First-principles data

When Th2ZnN3 [Immm] is calculated with MACE-MPA-0 (machine-learned potential), the arithmetic mean of the Voigt and Reuss shear moduli is 73.51 GPa, the Young's modulus E in the Hill approximation is 188.3 GPa, the frequency of the highest optical mode at Γ in the computed cell is 624.7 cm⁻¹, the Poisson's ratio νH in the Hill approximation is 0.281, the longitudinal sound speed in the polycrystalline material is 4.766 km s⁻¹ and the aggregate shear-wave velocity VS is 2.632 km s⁻¹.
Experiment gives HfN (Fm-3m) a shear modulus of 174 GPa (rock salt), a Young's modulus of 498 GPa (rock salt, orientation average from single-crystal elastic constants), a C11 of 679 GPa (rock salt), a C12 of 119 GPa (rock salt), a C44 of 150 GPa (rock salt) and a Poisson's ratio of 0.25 (cubic). We ran PET-OMAD-S (machine-learned potential) on rock-salt HfN [Fm-3m] and found that its arithmetic mean of the Voigt and Reuss shear moduli is 159.6 GPa, its Young's modulus E in the Hill approximation is 398.4 GPa, its elastic stiffness constant C11 is 582.5 GPa, its elastic stiffness constant C12 is 104.3 GPa, its elastic stiffness constant C44 is 121.1 GPa and its Poisson's ratio νH in the Hill approximation is 0.248.
We ran PET-OMat-S (machine-learned potential) on CrMoN2 [P-3m1] and found that its arithmetic mean of the Voigt and Reuss shear moduli is 182.7 GPa, its Young's modulus E in the Hill approximation is 447.0 GPa, its elastic stiffness constant C11 is 408.7 GPa, its elastic stiffness constant C12 is 101.2 GPa, its elastic stiffness constant C13 is 224.1 GPa and its elastic stiffness constant C33 is 652.5 GPa.
When Si5Ge3 [P-43m] is calculated with PBEsol, the arithmetic mean of the Voigt and Reuss shear moduli is 58.11 GPa, the Young's modulus E in the Hill approximation is 141.8 GPa, the elastic stiffness constant C11 is 142.4 GPa, the elastic stiffness constant C12 is 55.15 GPa and the elastic stiffness constant C44 is 70.39 GPa.
As measured, Bi2O2Se (I4/mmm) has a Young's modulus of 59.9 GPa. When Bi2O2Se [I4/mmm] is calculated with PBEsol, the arithmetic mean of the Voigt and Reuss shear moduli is 34.71 GPa, the Young's modulus E in the Hill approximation is 91.97 GPa, the elastic stiffness constant C11 is 164.3 GPa, the elastic stiffness constant C12 is 78.63 GPa and the elastic stiffness constant C13 is 47.80 GPa.
Experiment gives CdS (P63mc) a Young's modulus of 45 GPa. Experiment gives CdS (hexagonal, P63mc) a shear modulus of 15 GPa (293 K, polycrystal average from single-crystal data). When zinc-blende CdS is calculated with PBEsol, the arithmetic mean of the Voigt and Reuss shear moduli is 17.74 GPa, the Young's modulus E in the Hill approximation is 48.56 GPa, the elastic stiffness constant C11 is 74.42 GPa, the elastic stiffness constant C12 is 55.08 GPa and the elastic stiffness constant C44 is 26.61 GPa.
We ran PBE on Ga2AlSb3 [I-4m2] and found that its arithmetic mean of the Voigt and Reuss shear moduli is 29.11 GPa, its Young's modulus E in the Hill approximation is 71.94 GPa, its elastic stiffness constant C11 is 88.03 GPa, its elastic stiffness constant C12 is 15.97 GPa and its elastic stiffness constant C13 is 31.67 GPa.
When Ir3AuAlB7 [Pm] is calculated with PET-OMat-S (machine-learned potential), the arithmetic mean of the Voigt and Reuss shear moduli is 35.31 GPa and the Young's modulus E in the Hill approximation is 100.4 GPa.
In experiments on Au (Fm-3m), the shear modulus is 27.5 GPa, the Young's modulus is 78 GPa (isotropic), the C11 is 190 GPa, the C12 is 157 GPa (single crystal, 298 K, adiabatic) and the C44 is 42 GPa (fcc, 298 K). When Au is calculated with EAM (force field), the arithmetic mean of the Voigt and Reuss shear moduli is 26.63 GPa, the Young's modulus E in the Hill approximation is 75.88 GPa, the elastic stiffness constant C11 is 183.4 GPa, the elastic stiffness constant C12 is 159.2 GPa and the elastic stiffness constant C44 is 44.78 GPa.
When Zn4S3Te [P3m1] is calculated with PBEsol, the arithmetic mean of the Voigt and Reuss shear moduli is 29.91 GPa, the Young's modulus E in the Hill approximation is 78.31 GPa, the elastic stiffness constant C11 is 111.0 GPa, the elastic stiffness constant C12 is 50.10 GPa and the elastic stiffness constant C13 is 39.74 GPa.
When ZrN (Fm-3m) is measured, the shear modulus is 153 GPa (rock salt, average shear modulus), the Young's modulus is 500 GPa (cubic), the C11 is 471 GPa (rock salt), the C12 is 88 GPa (295 K, neutron scattering) and the C44 is 138 GPa (rock salt). We ran SevenNet-l3i5 (machine-learned potential) on rock-salt ZrN [Fm-3m] and found that its arithmetic mean of the Voigt and Reuss shear moduli is 120.9 GPa, its Young's modulus E in the Hill approximation is 310.7 GPa, its elastic stiffness constant C11 is 467.1 GPa, its elastic stiffness constant C12 is 127.0 GPa and its elastic stiffness constant C44 is 95.99 GPa.
When Nb2Co3Ag [R-3m] is calculated with MACE-MPA-0 (machine-learned potential), the arithmetic mean of the Voigt and Reuss shear moduli is 53.99 GPa, the Young's modulus E in the Hill approximation is 147.4 GPa, the elastic stiffness constant C11 is 321.0 GPa, the elastic stiffness constant C12 is 182.2 GPa, the elastic stiffness constant C13 is 140.7 GPa and the elastic stiffness constant C33 is 179.3 GPa.
Experimentally, PbS (Fm-3m) has a shear modulus of 34.3 GPa (treated as isotropic solid), a Young's modulus of 84 GPa (cubic, 293 K, polycrystal average from single-crystal data), a C11 of 124 GPa (300 K), a C12 of 28.9 GPa (galena, 298 K) and a C44 of 25 GPa (galena, single crystal, 298 K). We ran PBEsol on galena (PbS) [Fm-3m] and found that its arithmetic mean of the Voigt and Reuss shear moduli is 33.17 GPa, its Young's modulus E in the Hill approximation is 84.10 GPa, its elastic stiffness constant C11 is 149.0 GPa, its elastic stiffness constant C12 is 15.97 GPa and its elastic stiffness constant C44 is 19.98 GPa.
When SrYbMg4Bi4 [C2/m] is calculated with SevenNet-0 (machine-learned potential), the arithmetic mean of the Voigt and Reuss shear moduli is 9.58 GPa and the Young's modulus E in the Hill approximation is 25.90 GPa.
We ran PET-MAD-S 1.6+D3(BJ) (machine-learned potential) on W3MoSe4Te4 [Pmm2] and found that its arithmetic mean of the Voigt and Reuss shear moduli is 22.85 GPa, its Young's modulus E in the Hill approximation is 56.51 GPa and its Poisson's ratio νH in the Hill approximation is 0.237.
When SnWO5 [Pm] is calculated with PET-OMat-S (machine-learned potential), the arithmetic mean of the Voigt and Reuss shear moduli is 63.83 GPa and the Young's modulus E in the Hill approximation is 162.2 GPa.